DFT results

When ReSTe (F-43m) is measured, the volume is 21.19 Å³/atom (diffraction).
Q: What does rev-vdW-DF2 give for ReSTe (P-3m1)?
A: The volume per atom is 20.8 Å^3/atom.

Q: What does Stillinger-Weber (force field) give for Cd3ZnSe4 (P3m1)?
A: The volume per atom is 26.3 Å^3/atom.

Task: estimate the LDA+U result for Sr2TiSnO6 (I4/m).
Answer: volume per atom 12.4 Å^3/atom

Task: estimate the LDA result for Ga4Al2P3As3 (P-4m2).
Answer: volume per atom 21.0 Å^3/atom